Simulation summary

ordered Cd0.8Hg0.2Te (No. 8); HSE06@PBE; calculated smallest direct gap: 1.101 eV; vs observed: Cd0.8Hg0.2Te (alloy, F-43m): band gap 1.05 eV (300 K, optical transmission)
tin(IV) oxide (No. 180); PBE0@PBE; calculated smallest direct gap: 4.505 eV; vs observed: SnO2 (rutile, P42/mnm): band gap 3.5 eV
Si2CO6 (No. 5), uniaxial strain ∥ [010]: +2%; PBE+D3; calculated smallest direct gap: 6.170 eV
wurtzite boron monoarsenide (No. 186), ε_biax = -1.2% in the (0001) plane; HSE06@PBE; calculated smallest direct gap: 3.323 eV; vs observed: unstrained BAs (F-43m): smallest direct gap 4.12 eV (298 K, ellipsometry)
ordered Ge0.8Si0.2 (No. 74), ε_biax = -2% in the (010) plane; GGA-PBEsol (remark: doubtful: the gap is so narrow that the bands may be crossed or inverted); calculated smallest direct gap: 0.147 eV; vs observed: Ge0.8Si0.2 (hexagonal (lonsdaleite, 2H) random alloy, P63/mmc): band gap 0.57 eV (nanostructure, 4 K, photoluminescence)
CuPt-ordered GaP0.5As0.5; GGA-PBE; calculated smallest direct gap: 0.729 eV; vs observed: GaP0.5As0.5 (alloy, F-43m): smallest direct gap 2.04 eV (polycrystal, 1e+17 carriers per cm³, 300 K, electroreflectance)
rock salt muriate of potash; GW (G₀W₀@PBE); calculated smallest direct gap: 8.283 eV; vs observed: band gap 8.5 eV
PbP, atomically thin sheet; HSE06@PBE; calculated smallest direct gap: 1.042 eV